First-principles data

compound  space group  method  computed band gap Eg [eV]  lab value
K2PbCr2O8  R-3m  r²SCAN  2.65  -
NaIBr2  R-3m  r2SCANh  2.10  -
Y2Mg2In  I4/mmm  r²SCAN  0.00  -
PbSi2O5  C2  DD-r2SCANH with spin-orbit coupling  5.58  -
delafossite CuScO2  R-3m  DD-r2SCANH with spin-orbit coupling  3.93  optical gap = 3.88 eV (3-layer polytype, powder, UV-vis absorption spectra)
Pt2Be  I4/mmm  PBEsol  0.00  -
Al3AsO6  P-3  r2SCAN+D4  4.57  -
chalcopyrite AlLiTe2  -  DD-RSH-CAM with spin-orbit coupling  3.31  -